{"compound": "KAuSeO6", "space_group": "P312", "system": "at 4 GPa", "method": "PBEsol+D3", "cell volume per atom [Å³/atom]": 13.6}
{"compound": "Pb2 Se3 Sn1", "space_group": "Cmmm", "method": "GGA-PBEsol", "cell volume per atom [Å³/atom]": 27.8}
{"compound": "Mo5 N8 W3", "space_group": "Cm", "system": "(001) biaxial strain, ε = -2%", "method": "PET-MAD-S 1.6 (machine-learned potential)", "cell volume per atom [Å³/atom]": 9.9}
{"compound": "Ge1 O8 Ti1 Zr2", "space_group": "I-4", "method": "GGA-PBEsol", "cell volume per atom [Å³/atom]": 10.5}
{"compound": "Co3Ag3Sn2", "space_group": "Pmm2", "system": "+2% biaxial strain in the (100) plane", "method": "PET-OMat-S (machine-learned potential)", "cell volume per atom [Å³/atom]": 16.6}
{"compound": "AuSn2", "space_group": "I4/mmm", "system": "-1.2% biaxial strain in the (001) plane", "method": "GGA-PBE", "cell volume per atom [Å³/atom]": 24.5, "experiment": "unstrained AuSn2 (Pbca): volume 23.72 Å³/atom (diffraction)"}
{"compound": "O2 Pb1 Sn1", "space_group": "R3m", "method": "PET-MAD-S 1.6 (machine-learned potential)", "cell volume per atom [Å³/atom]": 18.5}
{"compound": "Ag1 Al1", "space_group": "R-3m", "method": "MACE-MPA-0 (machine-learned potential)", "cell volume per atom [Å³/atom]": 16.8}
{"compound": "Ti (titanium)", "space_group": "Im-3m", "method": "r²SCAN", "cell volume per atom [Å³/atom]": 17.3, "experiment": "volume 17.68 Å³/atom (298 K, diffraction)"}
{"compound": "Mo1 N2 O2 Re1", "space_group": "Pc", "system": "under 4 GPa pressure", "method": "GGA-PBE", "cell volume per atom [Å³/atom]": 10.0}
{"compound": "cuprite red copper oxide", "method": "r²SCAN", "cell volume per atom [Å³/atom]": 12.9, "experiment": "volume 12.96 Å³/atom (diffraction)"}
{"compound": "Al3 In1 O8 Zn2", "space_group": "Cm", "method": "PBEsol+D3(BJ)", "cell volume per atom [Å³/atom]": 10.4}
{"compound": "C2 Si2 Sn1 Ti1", "space_group": "Imm2", "method": "GGA-PBEsol", "cell volume per atom [Å³/atom]": 14.7}
{"compound": "LiTaO3 (lithium metatantalate)", "space_group": "P4/mbm", "method": "PET-OMAD-S+D3(BJ) (machine-learned potential)", "cell volume per atom [Å³/atom]": 11.1, "experiment": "LiTaO3 (R3c): volume 10.56 Å³/atom (diffraction)"}
{"compound": "rhombohedral elemental antimony", "space_group": "R-3m", "system": "under 6 GPa pressure", "method": "GGA-PBEsol", "cell volume per atom [Å³/atom]": 26.8, "experiment": "Sb (R-3m) at ambient pressure: volume 29.99 Å³/atom (78 K, diffraction)"}
{"compound": "PbHgS2", "space_group": "R3m", "system": "at 1.5 GPa", "method": "PBE+D3(BJ)", "cell volume per atom [Å³/atom]": 22.8}